DFT results

PBEsol gives anatase TiO₂ [I4₁/amd] (+1% uniaxial strain along [110]) a calculated direct gap E_g,dir of 2.345 eV. Experimentally, unstrained TiO2 (anatase, I41/amd) has a smallest direct gap of 3.98 eV (experiment quoted from earlier work).

SCAN gives Na₂HgGeO₄ [Pmm2] (at 3 GPa) (remark: doubtful: the gap is so narrow that the bands may be crossed or inverted) a calculated direct gap E_g,dir of 0.101 eV.

GW (G0W0 from PBE) gives InGa₅P₃As₃ [Cm] a calculated direct gap E_g,dir of 1.423 eV.

LDA predicts that ordered Ga₀.₅Al₁.₅O₃ [R3̄] (+2% biaxial strain in the (0001) plane) has a calculated direct gap E_g,dir of 4.437 eV. In the lab, Ga0.5Al1.5O3 (alloy, R-3c) shows a band gap of 7.88 eV (film, XPS energy-loss onset).

HSE06 gives La₃NbO₇ [Cmcm] (+2% biaxial strain in the (001) plane) a calculated direct gap E_g,dir of 4.463 eV.

HSE06 predicts that TiSi2O6 [C222] (on the lattice of SnSi2O6) has a calculated direct gap E_g,dir of 5.855 eV.

r²SCAN+rVV10 predicts that Sn2Ge2SSe3 [Pm] (+2.25% shear strain between [001] and [100]) has a calculated direct gap E_g,dir of 1.173 eV.

PBE predicts that La₂YScO₆ [P3m1] has a calculated direct gap E_g,dir of 3.377 eV.

r2SCAN predicts that Sr₂SnTiO₆ [Pmm2] has a calculated direct gap E_g,dir of 3.174 eV.

r2SCAN predicts that B₂NP [R3m] has a calculated direct gap E_g,dir of 1.623 eV.

LAK predicts that γ-Si₃N₄ has a calculated direct gap E_g,dir of 4.447 eV. In the lab, it shows a band gap of 4.8 eV (c (cubic)).

GW (G0W0 from PBE) gives ordered Si₀.₅Ge₀.₅ [R3m] (+0.5% biaxial strain in the (0001) plane) a calculated direct gap E_g,dir of 0.881 eV.